Simulation summary

Within LAK, Li$_{2}$EuGeS$_{4}$ (space group I$\bar{4}$2m, tetragonal) is found to have a V/N of 21.2 Å3/atom.
beta-cadmium tellurite was studied in vdW-DF3-opt2, where its V/N equals 14.9 Å3/atom. In the lab, it shows a volume of 14.95 Å³/atom (293 K, diffraction).